Cd$_6$Se$_5$Te (space group Pm), As at the Se position ($\mathrm{As_{Se}}$) (site 3 of 5), 1/10 substitution by DFT-HSE06 (remark: doubtful) => theoretical largest spacing between adjacent energy levels near the Fermi level 0.739 eV, net spin magnetic moment per cell 0.000 μ_B, largest single-site spin moment (m$_{max}$) 0.000 μ_B
LaAuAsH (space group P3m1) by PBEsol+D3 => theoretical largest spacing between adjacent energy levels near the Fermi level 0.501 eV, theoretical occupied-unoccupied gap 0.501 eV
Hf$_2$PtS$_6$ (space group P$\bar{3}$m1) by HSE06+D3(BJ) => theoretical largest spacing between adjacent energy levels near the Fermi level 1.436 eV, theoretical occupied-unoccupied gap 1.436 eV
Sr$_2$ScO$_3$F (space group P4/nmm), neutral Sr-site vacancy ($\mathrm{V_{Sr}}$) (5-fold site), periodic cell with 28 atoms by DD-RSH-CAM (remark: doubtful: the run may have ended in a false, metastable or unconverged electronic or spin state) => theoretical largest spacing between adjacent energy levels near the Fermi level 3.672 eV, theoretical occupied-unoccupied gap 0.000 eV, largest single-site spin moment (m$_{max}$) 0.468 μ_B; vs experiment: undoped Sr2ScO3F (K2MgF4-type layered perovskite, I4/mmm): band gap = 5.38 eV (powder, diffuse reflectance spectroscopy)
K$_2$RuO$_2$F$_4$ (space group C2/m) by DFT-HSE06 => theoretical largest spacing between adjacent energy levels near the Fermi level 3.223 eV, theoretical occupied-unoccupied gap 3.223 eV
stannite Cu2CdSnS4 (space group I-42m), Pb substituting for Cu, 1 in 8 by AK13 (remark: doubtful) => theoretical largest spacing between adjacent energy levels near the Fermi level 1.101 eV; vs experiment: undoped Cu2CdSnS4 (tetragonal, I-42m): band gap = 1.39 eV
GaAl$_3$PAs$_3$ (space group Amm2), Ge at the As position ($\mathrm{Ge_{As}}$) (next to 4 Al), 1/18 substitution by DFT (LDA) => theoretical largest spacing between adjacent energy levels near the Fermi level 0.842 eV, theoretical occupied-unoccupied gap 0.000 eV
InGaZnO$_4$ (IGZO) (space group R3m), Rh at the In position ($\mathrm{Rh_{In}}$), 1/4 substitution by DFT-PBEsol (remark: doubtful) => theoretical largest spacing between adjacent energy levels near the Fermi level 0.787 eV; vs experiment: undoped InGaZnO4 (phase not stated): band gap = 3.4 eV
Hf3GeO8 (space group P2/m), Zr substituting for Hf (site 1 of 2), 1 in 6 by DSH => theoretical largest spacing between adjacent energy levels near the Fermi level 5.503 eV, theoretical occupied-unoccupied gap 5.503 eV
ScTeI (space group P3m1), neutral Te-on-I antisite ($\mathrm{Te_{I}}$), periodic cell with 27 atoms by HSE06+D3(BJ) => theoretical largest spacing between adjacent energy levels near the Fermi level 1.743 eV, theoretical occupied-unoccupied gap 0.000 eV
Lu2GeSiO7 (space group Cm), neutral O vacancy (site 3 of 5), 33-atom cell by DFT-HSE06 => theoretical largest spacing between adjacent energy levels near the Fermi level 5.321 eV, theoretical occupied-unoccupied gap 5.321 eV
InAl5Sb6 (space group Cm), Te substituting for Sb (site 6 of 6), 1 in 18 by DFT-HSE06 => theoretical largest spacing between adjacent energy levels near the Fermi level 1.304 eV, theoretical occupied-unoccupied gap 0.000 eV